DFT results

ScTaO4 (Cmc21, #36) / PBE / lattice constant a: 3.751 Å / lattice constant b: 15.89 Å / lattice constant c: 5.258 Å / density: 6.143 g/cm³ / mean distance to the nearest neighbour: 1.969 Å / shortest distance from O to its first shell of neighbours: 1.849 Å
ordered Ge0.75Si0.25 (C2/m, #12) / PBE / lattice constant a: 8.027 Å / lattice constant b: 8.031 Å / lattice constant c: 6.951 Å / density: 4.464 g/cm³ / mean distance to the nearest neighbour: 2.419 Å / β of the conventional cell: 125.2 °
AgBiV4O12 (P-1, #2), under 5 GPa / r2SCAN / lattice constant a: 4.962 Å / lattice constant b: 6.921 Å / lattice constant c: 7.078 Å / density: 5.600 g/cm³ / mean distance to the nearest neighbour: 1.788 Å / mean distance from the Ag site to its 6 nearest neighbours: 2.322 Å
BaNiSe2 (R-3m, #166), (0001) biaxial strain, ε = +1% / PBEsol / lattice constant a: 4.129 Å / lattice constant c: 19.28 Å / density: 6.195 g/cm³ / mean distance to the nearest neighbour: 2.770 Å / shortest distance from Ni to its first shell of neighbours: 2.638 Å / longest distance from Ni to its first shell of neighbours: 2.638 Å
TaWSi2 (Pmmm, #47), under 3 GPa / r2SCAN / lattice constant a: 3.345 Å / lattice constant b: 3.871 Å / lattice constant c: 4.541 Å / density: 11.89 g/cm³ / mean distance to the nearest neighbour: 2.558 Å / mean distance from the Ta site to its 12 nearest neighbours: 2.787 Å
beta-tin-type InSb (I-4m2), +1% biaxial strain in the (001) plane / r2SCAN / lattice constant a: 5.911 Å / lattice constant c: 3.195 Å / density: 7.037 g/cm³ / mean distance to the nearest neighbour: 3.062 Å / shortest distance from Sb to its first shell of neighbours: 3.062 Å / longest distance from Sb to its first shell of neighbours: 3.195 Å; vs experiment: unstrained InSb (sphalerite, F-43m): density 5.782 g/cm³ (X-ray density)
Ru2CuAl6 (C2/m, #12) / PBE / lattice constant a: 8.968 Å / lattice constant b: 3.178 Å / lattice constant c: 9.593 Å / density: 5.553 g/cm³ / mean distance to the nearest neighbour: 2.607 Å / β of the conventional cell: 110.7 °
alpha-GeTe (R3m), +1.2% uniaxial strain along [0001] / PBEsol / lattice constant a: 4.152 Å / lattice constant c: 10.61 Å / density: 6.297 g/cm³ / mean distance to the nearest neighbour: 2.825 Å / shortest distance from Ge to its first shell of neighbours: 2.825 Å / longest distance from Ge to its first shell of neighbours: 3.149 Å; vs experiment: unstrained GeTe (R3m): a = 4.173, c = 10.691 Å (300 K, diffraction), density 6.14 g/cm³